{"formula": "GaGeF7", "sg": "P-1", "xc": "r2SCAN+rVV10", "density [g/cm³]": 4.50, "energy above competing phases [meV/atom]": 7, "cohesive energy [eV/atom]": 4.21}
{"formula": "MnAlBO₅", "sg": "P2₁/c, monoclinic", "xc": "r2SCAN+U", "largest atomic moment [μB]": 2.50, "magnetisation [T]": 0.00, "lead of parallel spins over the best other order [meV per magnetic atom]": -5}
{"formula": "Tc₂ZnSi₃", "sg": "C2, monoclinic", "xc": "r2SCAN", "formation energy [eV/atom]": -0.43}
{"formula": "orthorhombic Sb₂S₃", "xc": "DD-RSH-CAM with spin-orbit coupling", "theoretical band gap [eV]": 1.74, "experiment": "band gap = 1.73 eV (orthorhombic layered stibnite, single crystal, UV-visible absorption)"}
{"formula": "AlNbO₃", "sg": "P1̄, triclinic", "xc": "r2SCAN", "density [g/cm³]": 5.19, "energy above competing phases [meV/atom]": 89, "cohesive energy [eV/atom]": 6.57}
{"formula": "Li₂VMo₃N₆", "sg": "P6₃/mcm, hexagonal", "case": "(0001) facet", "xc": "r2SCAN", "surface energy [J/m2]": 1.94}
{"formula": "Sc₂Ag₃Ge₃", "sg": "P4/mmm, tetragonal", "xc": "r2SCAN", "volume [Å³/atom]": 18.1}
{"formula": "Mn5AgAs2", "sg": "Pmmn", "xc": "r2SCAN+rVV10", "density [g/cm³]": 7.09, "energy above competing phases [meV/atom]": 19, "cohesive energy [eV/atom]": 3.60, "states at Fermi level [per eV per atom]": 0.47}